Calculated properties

- tetragonal Cu2AlBSe4 (No. 82): HSEsol computed lowest direct bandgap 2.564 eV, harmonic mean of the directional hole effective masses 0.462 mₑ, polycrystalline shear modulus in the Voigt-Reuss-Hill approximation 40.26 GPa, E_Hill 104.5 GPa, single-crystal elastic constant C11 120.2 GPa, single-crystal elastic constant C12 64.38 GPa
- tetragonal BaYF5 (No. 123): AM05 computed lowest direct bandgap 6.640 eV
- AlN (Fm-3m), +0.8% uniaxial strain along [111]: HSE computed lowest direct bandgap 7.153 eV; vs expt.: AlN (F-43m): smallest direct gap 5.93 eV (film, spectroscopic ellipsometry)
- rutile SnO2, +1.5% isotropic strain within the (100) plane: OFR2 computed lowest direct bandgap 0.894 eV; vs expt.: unstrained SnO2 (P42/mnm): band gap 3.6 eV (300 K, optical)
- monoclinic NaLa2TaO6 (No. 14), -2.4% isotropic strain within the (010) plane: HSE computed lowest direct bandgap 5.828 eV, energy difference ΔE with respect to the unstrained lattice 8.739 meV atom⁻¹, avg. in-plane stress (+ = tension) -4.364 GPa
- orthorhombic Cs2PdSe2 (No. 71), constrained to the Cs2PdS2 lattice: HSE computed lowest direct bandgap 2.555 eV
- Ga2Al4PNAs4 (Cm), +1.5% shear strain between [001] and [010]: mBJ computed lowest direct bandgap 1.096 eV
- monoclinic PbCdSn2Se4 (No. 12), +3% isotropic strain within the (010) plane: DSH+SOC computed lowest direct bandgap 0.781 eV
- rhombohedral BaZnS2O8 (No. 148): GGA-PBEsol computed lowest direct bandgap 5.483 eV
- monoclinic ordered Rb0.75Li0.25I2 (No. 8): HSE computed lowest direct bandgap 1.897 eV
- PbTe (P63/mmc), +1.2% biaxial strain in the (11-20) plane: LC-ωPBE+SOC computed lowest direct bandgap 3.206 eV, energy difference ΔE with respect to the unstrained lattice 2.289 meV atom⁻¹, avg. in-plane stress (+ = tension) 0.897 GPa; vs expt.: unstrained PbTe (rocksalt, Fm-3m): smallest direct gap 0.32 eV (300 K, direct)
- half-Heusler YPtSb, uniaxial [111] strain of -0.75%: LDA (remark: doubtful: the gap is so narrow that the bands may be crossed or inverted) computed lowest direct bandgap 0.049 eV; vs expt.: unstrained YPtSb (F-43m): band gap 0.16 eV (high-temperature resistivity)